Calculated properties

Task: estimate the r²SCAN result for Ti2CrH2 (I4/mmm).
Answer: volume 9.8 Å³/atom

Q: What does r2SCAN+D3(BJ)-ATM give for triclinic CaGe2O5 (under biaxial strain of +2% in the (100) plane)?
A: The volume is 11.6 Å³/atom.
Experimentally, unstrained CaGe2O5 (P-1) has a volume of 11.35 Å³/atom (diffraction).

Q: What does r²SCAN give for tetragonal Sr2EuAl (P4mm, tetragonal)?
A: The energy of formation is -0.11 eV/atom.

Q: What does HSE give for triclinic Pt5Ga (P-1, triclinic)?
A: The volume is 15.0 Å³/atom.

Q: What does HSE give for monoclinic Rb4HFBr2 (P2/m, monoclinic)?
A: The volume is 33.1 Å³/atom.

Q: What does HSE give for monoclinic Ca2Ti2SnSiO10 (C2, monoclinic) (+2.25% (010) biaxial strain, out-of-plane dimension fixed) (remark: without LO-TO splitting)?
A: The top optical phonon is 915 cm-1.

Task: estimate the GGA-PBEsol result for cubic AgNi4Sn (F-43m, cubic).
Answer: density 9.859 g/cm³, mean distance to the nearest neighbour 2.531 Å, lattice constant a 6.774 Å and mean distance from the Ni site to its 6 nearest neighbours 2.395 Å

Task: estimate the PET-MAD-S 1.6 (machine-learned potential) result for TaPdGe (P63mc) (remark: without LO-TO splitting).
Answer: top optical phonon 229 cm-1

Q: What does PET-OMat-S+D3(BJ) (machine-learned potential) give for AgGaP2Se5S (P1)?
A: The shear modulus (Hill average) is 13.68 GPa, the Young's modulus (Hill average) is 35.34 GPa, the highest zone-centre vibration of the computed cell is 512.6 cm⁻¹, the energy of mixing from AgGaP2S6 and AgGaP2Se6 in the C2 structure is 1.557 meV/atom and the Poisson's ratio (Hill average) is 0.291.

Task: estimate the LDA result for KTaO3 (Amm2).
Answer: calculated band gap 1.96 eV
As measured, KTaO3 (perovskite, Pm-3m) has a band gap of 3.5 eV.

Task: estimate the optB86b-vdW result for Sn2Ge3SeTe4 (R3m).
Answer: calculated band gap 0.51 eV

Task: estimate the r2SCAN+rVV10 result for trigonal GaAlTeS (P3m1, trigonal).
Answer: volume 26.1 Å³/atom